How well do first-principles methods describe EuPd3B (Pm-3m)?

Lattice constant a
- calculated, PBEsol: 4.295 Å
- expt.: 4.196 Å (diffraction)

Volume
- calculated, HISS: 16.4 Å³/atom
- calculated, MACE-MPA-0 (machine-learned potential): 16.54 Å³/atom
- calculated, PBEsol: 15.84 Å³/atom
- calculated, PET-OMat-S (machine-learned potential): 16.69 Å³/atom
- calculated, r²SCAN+rVV10: 16.09 Å³/atom
- calculated, PBEsol+U: 15.97 Å³/atom
- calculated, HSE06: 16.44 Å³/atom
- calculated, r2SCAN: 16.32 Å³/atom
- expt.: 14.78 Å³/atom (diffraction)